DFT results

La₂Co₄Ge₃As [P4mm] | LDA | density of states within about 0.4 eV of the Fermi level: 0.764 states/eV per atom | spin polarisation near the Fermi level: 3.88 % | largest spin moment on one atom: 0.795 μB
Ca₅N₂SeS [Cm] | HSE06 | volume: 21.3 Å³/atom
Ti8V4Pd3Au [Cm] | r²SCAN | formation energy: -0.29 eV/atom
In2GaAlSb4 [Pm], neutral Al vacancy (site 1 of 2), 32-atom cell, from the pure elements | r2SCAN+SOC (remark: doubtful: it includes the strain energy of another functional's geometry) | formation energy: 2.48 eV
Hf₈InGa₃C₄ [Imm2] | r²SCAN | formation energy: -0.88 eV/atom
LaSc₅Zn₄, (101) slab, approximately 10 Å thick, indexed in the unit cell of the ordered structure | rev-vdW-DF2 | computed band gap: 0.00 eV
Ca₂MgCo₂ [C2/m] | r²SCAN (remark: doubtful: it relaxed to a cell whose proportions differ from the given one's by over 8%) | bulk modulus: 46 GPa
V₂CdBr₆, neutral Br vacancy defect (next to 3 V) in a sheet, 27 atoms/cell | PBEsol (remark: not the ground state) | electron affinity: 3.59 eV
ZrAgZn2 [P4/mmm], neutral Zn-on-Zr antisite, 32-atom cell, from the pure elements | PET-MAD-S 1.6 (machine-learned potential) | formation energy: 0.80 eV
Y₃Si₂ [P4/mbm] | LDA | density of states within about 0.4 eV of the Fermi level: 0.828 states/eV per atom
Ag₂Cu₃ (101̄1) [R3̄m], 9.4 Å thick film | MS-PBEl | work function: 4.17 eV
Hf₃Ni₄Ge₂Si₂ [C2/m], Ga substitutional on Si, 1 out of 6 | PET-OMat-S (machine-learned potential) | substitution energy: 0.83 eV
Li₂BaSiTe₄ (100) [I4̄2m], 11.2 Å thick film | PBEsol | electron affinity: 4.28 eV
Sc2C [P-3m1], (11-20) surface, 6.6 Å film | SOGGA (remark: doubtful: it includes the strain energy of another functional's geometry) | surface energy: 1.71 J/m2
MgNi2Si2 [I4/mmm] | HSE06 (remark: doubtful: it includes the strain energy of another functional's geometry) | formation energy: -0.39 eV/atom
Sc4ZnC2Bi [P-6m2], (11-20) surface, 5.0 Å film | r2SCAN+rVV10 | density of states within about 0.2 eV of the Fermi level: 0.565 states/eV per atom
TiNb₅ (100) [Cmmm], 9.2 Å thick film | r2SCAN+SOC | work function: 4.59 eV
hcp Co [P63/mmc], (0001) surface, 9.9 Å film | PBEsol | density of states within about 0.2 eV of the Fermi level: 0.952 states/eV per atom | spin polarisation near the Fermi level: -66.89 % | largest spin moment on one atom: 1.663 μB | magnetocrystalline anisotropy (positive for an easy axis): 0.074 meV/atom | magnetocrystalline anisotropy per area of the film (positive for an easy axis): 1.131 mJ/m² | orbital moment of the most magnetic element: 0.073 μB
Na₂ZnSn₂S₆ [Fdd2], Sb substitutional on Sn, 1 out of 8 | vdW-DF2 (remark: doubtful: it includes the strain energy of another functional's geometry) | substitution energy: 1.17 eV
Sr-åkermanite (strontium magnesium disilicate) [P4̄2₁m], La substitutional on Sr, 1 out of 8 | HSE06 | computed widest gap near the Fermi level: 6.124 eV | computed gap between filled and empty levels: 0.000 eV [measured: undoped Sr2MgSi2O7 (P-421m): optical gap 7.29 eV (powder, 10 K, host exciton peak in synchrotron VUV excitation spectrum)]
La2Pt4GeSi3 [P-4m2], neutral La-on-Pt antisite (site 1 of 3), 30-atom cell | HISS | density of states within about 0.4 eV of the Fermi level: 0.335 states/eV per atom
barium iridate (BaIrO₃) [P6₃mc] | r²SCAN | volume: 14.7 Å³/atom [measured: BaIrO3 (Pm-3m): volume 13.79 Å³/atom (diffraction)]
Co₄PtNi (112̄0) [P6/mmm], 8.0 Å thick film | HSE06 | computed band gap: 0.00 eV
Rb2HgGeSe4 [I-42m] | PBEsol | computed smallest direct gap: 1.659 eV